DFT results

WC predicts that ScAuGe (P63mc) (at 2.5 GPa) (remark: doubtful) has a density of states N(E) averaged over approximately E$_{F}$ ± 0.2 eV of 0.185 states/eV per atom. HSE03 predicts that SrCaMg4Sb4 (C2/m) has a theoretical bandgap energy of 1.26 eV. PBEsol predicts that hexagonal CdSe ((0001) biaxial strain, ε$_{∥}$ = -3%, ε$_{⊥}$ = 0) has an electron effective mass of 0.06 m₀. When unstrained CdSe (wurtzite, P63mc) is measured, the electron mass is 0.13 m_e (300 K). rSCAN gives Cs2AgBiCl6 double perovskite (Fm-3m) (remark: doubtful: it includes the strain energy of another functional's geometry) an enthalpy of formation of -1.57 eV per atom. PET-MAD-S 1.6 (machine-learned potential) predicts that RhAgO$_{2}$ (R-3m) (remark: doubtful: it relaxed to a cell whose proportions differ from the given one's by over 8%) has a volume of 11.8 A^3/atom. GFN1-xTB (tight binding) gives InGaN2 (P3m1) (-3% biaxial strain in the (0001) plane) a volume of 14.4 A^3/atom. PBE gives Au (Fm-3m) a K$_{0}$ of 141 GPa. When Au (Fm-3m) is measured, the bulk modulus is 173.2 GPa (298 K, isothermal). PBE predicts that CsCl-type SbIn (Pm-3m) has a volume of 27.6 A^3/atom. In the lab, SbIn (F-43m) shows a volume of 33.98 Å³/atom (diffraction). PET-OMAD-S (machine-learned potential) gives ordered Mg$_{2}$Sn$_{0.25}$Si$_{0.75}$ (Pm-3m) a volume of 22.1 A^3/atom. PBEsol gives alpha-quartz SiO2 (P3121) a theoretical smallest direct gap of 5.939 eV. As measured, SiO2 (P42/mnm) has an optical gap of 8.75 eV (single crystal, 290 K, optical absorption threshold). r2SCAN predicts that fluorite-type NbH$_{2}$ (Fm-3m) (uniaxially strained by -2.4% along [001]) has an intrinsic resistivity at 300 K of 13.4 micro-ohm cm. PBE gives NaCl-type ScAs (under 5 GPa pressure) a volume of 19.6 A^3/atom. In the lab, ScAs (Fm-3m) at ambient pressure shows a volume of 20.39 Å³/atom (diffraction).